HfTe2 (P-3m1) | rev-vdW-DF2 | lowest optical phonon frequency at Γ (imaginary shown as negative): 90.89 1/cm
wurtzite GaN (P63mc) | WC | volume per atom: 11.4 A^3/atom; vs expt.: volume 11.52 Å³/atom (diffraction)
NbO4Ru (Cmmm) | MACE-MPA-0 (machine-learned potential) | bulk modulus: 203 GPa
NbMoS4 (R3m), -0.8% uniaxial strain along [1-100] | PBE+D3(BJ) | cell parameter a: 3.210 angstrom | c: 35.27 angstrom | density: 4.993 g/cm3 | ⟨dNN⟩: 2.424 angstrom | shortest S–neighbor distance in the first coordination shell: 2.406 angstrom | longest S bond length in the first coordination shell: 2.451 angstrom
As2Ga3N4Sb3 (P3m1) | PBEsol | theoretical bandgap energy: 0.00 eV
KS2V (R3m), constrained to the KVSe2 lattice | PBE | density of states within about 0.2 eV of the Fermi energy: 1.036 states/eV per atom | average Fermi velocity: 0.915 10⁵ m/s | spin polarization near the Fermi level: 100 % | largest local magnetic moment (spin contribution): 1.927 Bohr magnetons
Al2Ba3Sn2 (Immm) | PET-OMat-S (machine-learned potential) | volume per atom: 36.4 A^3/atom; vs expt.: volume 35.41 Å³/atom (diffraction)
As2Ga3P (Imm2) | GFN1-xTB (tight binding) | isotropic shear modulus μ (Hill approximation): 30.80 GPa | Hill Young's modulus EH: 79.00 GPa | ν (Hill average): 0.282 | Vickers hardness (empirical model): 4.651 GPa | polycrystalline longitudinal sound velocity: 4.698 km s⁻¹ | transverse elastic wave velocity in the polycrystal: 2.587 km s⁻¹